Q: What does the Hubbard-I limit (on PBEsol, with multiplets scaled to measurement) give for CaEu3Se4 (space group Cmmm)?
A: The f ion's valence in the Hubbard-I limit is 2.

Q: What does the Hubbard-I limit (on PBEsol, with multiplets scaled to measurement) give for rock-salt EuTe (space group Fm-3m)?
A: The f ion's valence in the Hubbard-I limit is 2.

Q: What does the Hubbard-I limit (on PBEsol, with multiplets scaled to measurement) give for orthorhombic YbAu (space group Pnma)?
A: The f ion's valence in the Hubbard-I limit is 2.

Q: What does the Hubbard-I limit (on PBEsol, with multiplets scaled to measurement) give for cubic GdPt<sub>4</sub>Hg (space group F-43m)?
A: The f ion's valence in the Hubbard-I limit is 3 and the energy to bring an electron from the filled bands into the f shell, in the Hubbard-I limit is 5.2 eV.